1. ZnS in P63mc, +1.5% uniaxial strain along [0001]: PBEsol a-axis length 3.775 Å, c 50.26 Å, crystal density 4.174 g/cc, ⟨d$_{NN}$⟩ 2.324 Å, shortest Zn–neighbor distance in the first coordination shell 2.323 Å, longest Zn–neighbour distance in the first coordination sphere 2.339 Å [experiment: unstrained ZnS (16-layer polytype, P63mc): a = 3.82, c = 50.08 Å (diffraction); unstrained ZnS (wurtzite, P63mc): density = 4 g/cm³ (293 to 298 K)]
2. Re$_{3}$Ir in I4/mmm, -1% biaxial strain in the (001) plane: r2SCAN a-axis length 3.836 Å, c 7.818 Å, crystal density 21.67 g/cc, ⟨d$_{NN}$⟩ 2.713 Å, shortest Ir–neighbor distance in the first coordination shell 2.713 Å, longest Ir–neighbour distance in the first coordination sphere 2.738 Å
3. PbSrRu$_{2}$O$_{6}$ in Fm$\bar{3}$m, at 3 GPa: PBEsol a-axis length 7.809 Å, crystal density 8.270 g/cc, ⟨d$_{NN}$⟩ 2.114 Å, shortest Pb–neighbor distance in the first coordination shell 2.761 Å, longest Pb–neighbour distance in the first coordination sphere 2.761 Å, change in cell volume -1.482 %
4. WRuO$_{4}$ in Cmmm, -1.2% biaxial strain in the (001) plane: PBE a-axis length 6.735 Å, unit cell dimension b 6.826 Å, c 2.874 Å, crystal density 8.769 g/cc, ⟨d$_{NN}$⟩ 1.968 Å, shortest Ru–neighbor distance in the first coordination shell 2.013 Å
5. YRe$_{2}$SiC in Cmcm, -1% biaxial strain in the (001) plane: PBE a-axis length 3.907 Å, unit cell dimension b 10.79 Å, c 7.349 Å, crystal density 10.75 g/cc, ⟨d$_{NN}$⟩ 2.200 Å, shortest Re–neighbor distance in the first coordination shell 1.934 Å
6. NbW2S6, sheet, +1.2% uniaxial strain along a shortest lattice vector: LDA a-axis length 3.225 Å, unit cell dimension b 16.53 Å, ⟨d$_{NN}$⟩ 2.387 Å, thickness between the outermost atoms 3.097 Å, shortest Nb–neighbor distance in the first coordination shell 2.424 Å, longest Nb–neighbour distance in the first coordination sphere 2.444 Å
7. PtNiGeSi in Pm: PBE a-axis length 5.480 Å, unit cell dimension b 3.551 Å, c 5.999 Å, crystal density 10.09 g/cc, ⟨d$_{NN}$⟩ 2.385 Å, β (conventional cell) 90.23 deg
8. rutile TiO2 in P42/mnm, +2.4% uniaxial strain along [001]: PBE a-axis length 4.608 Å, c 3.039 Å, crystal density 4.110 g/cc, ⟨d$_{NN}$⟩ 1.980 Å, shortest O–neighbor distance in the first coordination shell 1.980 Å, longest O–neighbour distance in the first coordination sphere 1.989 Å [experiment: unstrained TiO2 (rutile, P42/mnm): a = 4.594, c = 2.958 Å (298 K), density = 4.26 g/cm³ (white pigment)]
9. 21R-carborundum in R3m, +3% uniaxial strain along [0001]: PBEsol a-axis length 3.073 Å, c 54.48 Å, crystal density 3.138 g/cc, ⟨d$_{NN}$⟩ 1.893 Å, shortest Si–neighbor distance in the first coordination shell 1.893 Å, longest Si–neighbour distance in the first coordination sphere 1.938 Å [experiment: unstrained SiC (21R, R3m): a = 3.073, c = 52.78 Å; unstrained SiC (phase not stated): density = 3.21 g/cm³ (pore-free)]
10. Li$_{4}$TiCO$_{6}$ in C2: r2SCAN a-axis length 9.585 Å, unit cell dimension b 5.384 Å, c 5.604 Å, crystal density 2.560 g/cc, ⟨d$_{NN}$⟩ 1.659 Å, β (conventional cell) 124.6 deg
11. CdZn4Se5 in I-4m2, -3% uniaxial strain along [001]: PBE a-axis length 4.160 Å, c 28.41 Å, crystal density 5.195 g/cc, ⟨d$_{NN}$⟩ 2.503 Å, shortest Zn–neighbor distance in the first coordination shell 2.483 Å, longest Zn–neighbour distance in the first coordination sphere 2.490 Å
12. chalcopyrite copper indium selenide in I$\bar{4}$2d, at 0.5 GPa: PBE a-axis length 5.850 Å, c 11.78 Å, crystal density 5.542 g/cc, ⟨d$_{NN}$⟩ 2.490 Å, shortest Se–neighbor distance in the first coordination shell 2.436 Å, longest Se–neighbour distance in the first coordination sphere 2.651 Å [experiment: CuInSe2 (chalcopyrite, I-42d) at ambient pressure: a = 5.785, c = 11.56 Å (298 K), density = 5.77 g/cm³]
13. Hf2ZrV in Imm2, +1% biaxial strain in the (001) plane: PBE a-axis length 3.415 Å, unit cell dimension b 9.941 Å, c 4.871 Å, crystal density 10.03 g/cc, ⟨d$_{NN}$⟩ 2.846 Å, shortest Hf–neighbor distance in the first coordination shell 2.804 Å
14. Pd$_{3}$Co$_{5}$Si$_{8}$ in Cm: PBE a-axis length 11.93 Å, unit cell dimension b 6.554 Å, c 5.314 Å, crystal density 6.702 g/cc, ⟨d$_{NN}$⟩ 2.300 Å, β (conventional cell) 90.66 deg
15. Sr$_{4}$Bi$_{2}$PN in Amm2: r2SCAN a-axis length 5.640 Å, unit cell dimension b 4.087 Å, c 21.47 Å, crystal density 5.460 g/cc, ⟨d$_{NN}$⟩ 2.877 Å
16. HfCoGe2Si2 in C2, at 5 GPa: PBEsol a-axis length 4.736 Å, unit cell dimension b 8.163 Å, c 5.019 Å, crystal density 8.500 g/cc, ⟨d$_{NN}$⟩ 2.588 Å, average Co-site bond length (10 nearest neighbors) 2.680 Å
17. BaCoOSe in Cmcm: PBEsol a-axis length 4.040 Å, unit cell dimension b 12.80 Å, c 6.098 Å, crystal density 6.134 g/cc, ⟨d$_{NN}$⟩ 2.267 Å
18. Y2LuScO6 in P3m1, P3m1 order with 40% unlike pairs: PBE a-axis length 3.584 Å, c 11.59 Å, crystal density 6.357 g/cc, ⟨d$_{NN}$⟩ 2.211 Å
19. ThCr2Si2-type PrCo2Si2 in I4/mmm: PBE (remark: doubtful: the cell may not be fully relaxed) a-axis length 3.915 Å, c 10.04 Å, crystal density 6.801 g/cc, ⟨d$_{NN}$⟩ 2.442 Å, shortest Si–neighbor distance in the first coordination shell 2.285 Å, longest Si–neighbour distance in the first coordination sphere 2.285 Å
20. PdNi$_{7}$Ge$_{4}$Si$_{4}$ in Pm: PBE a-axis length 5.813 Å, unit cell dimension b 3.399 Å, c 10.81 Å, crystal density 7.154 g/cc, ⟨d$_{NN}$⟩ 2.341 Å, β (conventional cell) 90.07 deg
21. MnP-type nickel monosilicide in Pnma, +1% uniaxial strain along [010]: PBEsol a-axis length 5.116 Å, unit cell dimension b 3.348 Å, c 5.525 Å, crystal density 6.090 g/cc, ⟨d$_{NN}$⟩ 2.266 Å, shortest Ni–neighbor distance in the first coordination shell 2.266 Å [experiment: NiSi (Pnma): a = 5.173, b = 3.338, c = 5.605 Å (diffraction, on the paper's own axes); unstrained NiSi (Pnma): density = 5.927 g/cm³ (X-ray)]
22. SiCO4 in C2, at 2.5 GPa: PBEsol a-axis length 8.580 Å, unit cell dimension b 5.029 Å, c 6.839 Å, crystal density 2.345 g/cc, ⟨d$_{NN}$⟩ 1.406 Å, shortest O–neighbor distance in the first coordination shell 1.208 Å
23. Mn$_{2}$OSe in R$\bar{3}$m: PBEsol a-axis length 3.300 Å, c 16.85 Å, crystal density 6.420 g/cc, ⟨d$_{NN}$⟩ 2.287 Å, shortest O–neighbor distance in the first coordination shell 2.194 Å, longest O–neighbour distance in the first coordination sphere 2.194 Å
24. Ca$_{5}$Mn$_{2}$Bi$_{6}$ in Pbam: PBE a-axis length 12.31 Å, unit cell dimension b 14.39 Å, c 4.620 Å